monoclinic K2NiMnTe3 in Cm, monoclinic was studied in r²SCAN, where its largest atomic moment equals 4.15 μB, its magnetisation equals 0.00 T and its lead of parallel spins over the best other order equals 0.0 meV per magnetic atom.
trigonal Li4Mg3GeAs2 in P3m1, trigonal was studied in r²SCAN, where its formation energy equals -0.7 eV/atom.
trigonal YBe2C2 in P-3m1, trigonal was studied in r²SCAN, where its net magnetic moment equals 0.0 μB/atom.
Within r2SCAN+U, Li2Ag3Ni2F10 in I4/mmm is found to have a density of 5.08 g/cm³ and an energy above competing phases of 63 meV/atom.
Cs3CuO3 in Cmcm (pH: 7) was studied in a Pourbaix diagram (r2SCAN, with tabulated energies of ions and oxides), where its driving force to decompose in water at pH 7 and 1.23 V equals 0.93 eV per atom, its share of its atoms other than O and H that dissolve or leave as gas at pH 7 and 1.23 V equals 75 % and its volume of the solids with oxygen that it turns into at pH 7 and 1.23 V, over its own equals 0.1.
hexagonal Lu3H2Te3F in P-62m, hexagonal was studied in r²SCAN, where its electronic permittivity by r2SCAN equals 8.97.
Within r²SCAN, monoclinic CuBeInS3 in P21, monoclinic is found to have a density of 4.21 g/cm³, an energy above competing phases of 30 meV/atom and a cohesive energy of 3.96 eV/atom.
Within r²SCAN, tetragonal Rh3Sn in I4/mmm, tetragonal is found to have a largest atomic moment of 0.45 μB, a magnetisation of 0.17 T, a size of the spin polarisation at Fermi level of 52 % and a lead of parallel spins over the best other order of 7 meV per magnetic atom.